Simulation summary

With r2SCAN meta-GGA, we obtain for YSc3GaN5 (space group Imm2) a volume of 11.8 A^3/atom.
With r2SCAN meta-GGA, we obtain for In8Bi7P (indium bismuth phosphide) (space group Imm2) a volume of 38.8 A^3/atom.
As measured, KCl (Fm-3m) has a volume of 31.15 Å³/atom (diffraction). With PET-OMAD-S (machine-learned potential), we obtain for rock-salt KCl (space group Fm-3m) a volume of 30.4 A^3/atom.
Calculations on Sc2Ni3Ge (scandium nickel germanide) (space group P6_3/mmc) with r2SCAN meta-GGA yield a volume of 14.1 A^3/atom.
Calculations on Ti3AlN (titanium aluminum nitride) (space group Cmcm) with DFT (PBEsol) yield a volume of 13.6 A^3/atom.
Calculations on Mo8Cr (space group I4/mmm) with r2SCAN meta-GGA yield a volume of 15.2 A^3/atom.
With DFT (PBEsol), we obtain for Cs2Ti2TeSe3 (space group P1) a volume of 35.6 A^3/atom.
When CaAgSb (Pnma) is measured, the volume is 24.75 Å³/atom (diffraction). Calculations on CaAgSb (calcium silver antimonide) (space group Pnma) with DFT (PBEsol) yield a volume of 24.0 A^3/atom.